DFT results

Calculations on the chromium iron cobalt boride Cr4FeCoB4 (P4/m, no. 83) with SevenNet-l3i5 (machine-learned potential) yield a Voigt–Reuss–Hill shear modulus of 131.5 GPa, a Hill Young's modulus E_H of 345.1 GPa, an elastic stiffness constant C11 of 429.2 GPa, an elastic stiffness constant C12 of 201.2 GPa, an elastic stiffness constant C13 of 268.4 GPa and an elastic stiffness constant C33 of 425.3 GPa.

With DFT (LDA), we obtain for a neutral Sb vacancy (site 2 of 2) in ordered Sn0.5Ge0.5Sb2Te4 (C2/m, no. 12) (pure-element reservoirs, 42-atom supercell) (remark: doubtful: it includes the strain energy of another functional's geometry) a formation energy of 1.9 eV.

Calculations on the (100) face of palladium fluoride PdF4 (I41md, no. 109) (film thickness 9.9 Å) with DFT-PBE yield a WF of 8.6 eV.

Calculations on a substitutional Sn impurity at the Ga site (site 2 of 3) in ordered In0.2Ga0.6Al0.2As (Cm, no. 8) (1 of 9 replaced) with DFT-PBE yield a lattice parameter a of 7.238 Å, a unit cell dimension b of 4.174 Å, a lattice parameter c of 17.04 Å, a doped-site bond distance d_avg, averaged over the 4 nearest neighbours of 2.690 Å and a ΔV/V (per-atom volumes) of 2.677 %.

With hybrid DFT (HSE06), we obtain for a neutral S vacancy in a sheet of molybdenum sulfide MoS2 (biaxial strain ε_∥ = +1.2%, cell size 36 atoms) a computed largest gap near E_F of 1.620 eV and a computed electronic gap between occupied and empty levels of 1.620 eV.

Calculations on a neutral B vacancy (site 1 of 3) in AlB3N2P2 (Cm) (32-atom cell, from the pure elements) with MACE-MPA-0+D3(BJ) (machine-learned potential) yield a formation energy of 1.4 eV.

With DFT (LDA), we obtain for ordered W0.6Mo0.4 (C2/m, no. 12) a mean density of states in a window of roughly ±0.2 eV centred on E_F of 0.551 states/eV per atom.

Calculations on a neutral native H interstitial in goethite (HFeO2) (32 atoms/cell) with DFT-PBEsol (remark: doubtful: the moment doesn't fit the electron count, so bands are partly filled on this k-mesh) yield a total spin magnetic moment of the cell of 0.617 Bohr magnetons and a maximum local spin moment of 3.666 Bohr magnetons.

Calculations on C (Fmmm) with r2SCAN+rVV10 yield a lattice parameter a of 2.456 Å, a unit cell dimension b of 4.252 Å and a lattice parameter c of 6.679 Å. In the lab, C (Fmmm) shows a = 2.456, b = 4.254, c = 6.696 Å (diffraction, on the paper's own axes).

Calculations on neutral Cu in an interstitial position in Ruddlesden-Popper Sr2MnO4 (28 atoms/cell) with DFT-PBE (remark: doubtful: the moment doesn't fit the electron count, so bands are partly filled on this k-mesh) yield a total spin magnetic moment of the cell of 0.778 Bohr magnetons and a maximum local spin moment of 2.609 Bohr magnetons.

Calculations on intermetallic CoPtPdNi (P4mm, no. 99) with EAM (force field) (remark: without LO-TO splitting) yield a highest phonon wavenumber at q = 0 (without LO–TO splitting) of 253 cm-1.

Calculations on AuSn2Sb2 (Aea2) with DFT (r2SCAN) (remark: doubtful: it includes the strain energy of another functional's geometry) yield an enthalpy of formation of 0.1 eV atom⁻¹.

With DFT (r2SCAN), we obtain for the (001) face of ordered Si0.5Ge0.5 (C2/c, no. 15) (11.1 Å film with H-terminated surfaces) an E_vac − E_VBM of 5.0 eV.

Calculations on the (110) face of gupeiite (Fe3Si) (film thickness 7.8 Å) with DFT-PBEsol yield a WF of 4.9 eV.

Calculations on hexagonal InN with SevenNet-0 (machine-learned potential) yield a volume per atom of 16 Å³ per atom. In experiments on it, the volume is 15.39 Å³/atom (diffraction).

Calculations on the (11-20) face of Si3C (P3m1, no. 156) (film thickness 5.1 Å) with PBE+D3(BJ) yield a computed energy gap of 0.0 eV.